DFT results

Q: What does r²SCAN+D4, from the Fermi surface give for 1T-TiTe2 in P-3m1?
A: The ⟨ωp⟩ is 2.59 eV.

Q: What does r²SCAN, from the Fermi surface give for Zr3NbC4 in Pm-3m?
A: The ⟨ωp⟩ is 4.85 eV.

Q: What does r²SCAN, from the Fermi surface give for ZrRu2Au in P4/mmm?
A: The ⟨ωp⟩ is 5.67 eV.

Q: What does r²SCAN, from the Fermi surface give for ordered Zr0.25Ti0.75Al in P4/mmm?
A: The ⟨ωp⟩ is 4.00 eV.

Task: estimate the r²SCAN, from the Fermi surface result for Ti2NbPd in P4/mmm.
Answer: ⟨ωp⟩ 5.03 eV

Task: estimate the r²SCAN+rVV10, from the Fermi surface result for Ba2RhCu in P63/mmc.
Answer: ⟨ωp⟩ 2.04 eV

Task: estimate the r²SCAN, from the Fermi surface result for Y2AgHg in Fm-3m.
Answer: ⟨ωp⟩ 4.38 eV

Task: estimate the r²SCAN, from the Fermi surface result for Ti3S in Cmcm.
Answer: ⟨ωp⟩ 2.47 eV

Q: What does r²SCAN+rVV10, from the Fermi surface give for HfSn2 in P6/mmm?
A: The ⟨ωp⟩ is 6.54 eV.

Q: What does r²SCAN, from the Fermi surface give for Ta2CN in P4/mmm?
A: The ⟨ωp⟩ is 9.39 eV.

Q: What does r²SCAN, from the Fermi surface give for Y2Pd2In in P4/mbm?
A: The ⟨ωp⟩ is 3.58 eV.

Q: What does r²SCAN, from the Fermi surface give for HfTe5 (hafnium pentatelluride) in Cmcm?
A: The ⟨ωp⟩ is 0.99 eV.

Task: estimate the r²SCAN, from the Fermi surface result for orthorhombic tungsten telluride.
Answer: ⟨ωp⟩ 0.91 eV

Q: What does r²SCAN, from the Fermi surface give for TiMoB in Cmcm?
A: The ⟨ωp⟩ is 5.06 eV.

Q: What does r²SCAN, from the Fermi surface give for YRuCu in Imma?
A: The ⟨ωp⟩ is 4.25 eV.

Q: What does r²SCAN, from the Fermi surface give for cubic Laves phase SrRh2?
A: The ⟨ωp⟩ is 4.38 eV.

Q: What does r²SCAN, from the Fermi surface give for Ba3Ta4O12 in Im-3m?
A: The ⟨ωp⟩ is 3.67 eV.

Q: What does r²SCAN, from the Fermi surface give for Y4Ni3Ir in Pmm2?
A: The ⟨ωp⟩ is 3.61 eV.

Task: estimate the r²SCAN, from the Fermi surface result for Y4IrTe in Pnma.
Answer: ⟨ωp⟩ 1.60 eV

Task: estimate the r²SCAN+rVV10, from the Fermi surface result for Sb2Br9 in P-3m1.
Answer: ⟨ωp⟩ 1.57 eV

Q: What does r²SCAN+rVV10, from the Fermi surface give for MoP2 (molybdenum diphosphide) in Cmc21?
A: The ⟨ωp⟩ is 2.11 eV.

Q: What does r²SCAN, from the Fermi surface give for PtSi in P213?
A: The ⟨ωp⟩ is 1.14 eV.
Experiment gives PtSi (Pnma) a plasma energy of 3.69 eV (film, IR ellipsometry).

Q: What does r²SCAN, from the Fermi surface give for alpha-yttrium trialuminide?
A: The ⟨ωp⟩ is 4.41 eV.

Q: What does r²SCAN, from the Fermi surface give for YPd2B2C (yttrium palladium borocarbide) in I4/mmm?
A: The ⟨ωp⟩ is 4.96 eV.

Task: estimate the r²SCAN, from the Fermi surface result for ordered YTe0.25Se0.75 in P63/mmc.
Answer: ⟨ωp⟩ 2.66 eV

Task: estimate the r²SCAN+rVV10, from the Fermi surface result for Rh3In2S2 shandite.
Answer: ⟨ωp⟩ 3.10 eV

Task: estimate the r²SCAN, from the Fermi surface result for Mg3Zr3N in Fd-3m.
Answer: ⟨ωp⟩ 1.62 eV

Task: estimate the r²SCAN, from the Fermi surface result for ZrNiIn in P-62m.
Answer: ⟨ωp⟩ 2.56 eV

Q: What does r²SCAN+rVV10, from the Fermi surface give for Co2AsTe2 in P63/mmc?
A: The ⟨ωp⟩ is 3.66 eV.

Q: What does r²SCAN, from the Fermi surface give for Ta3SiN4 in Pm-3m?
A: The ⟨ωp⟩ is 8.95 eV.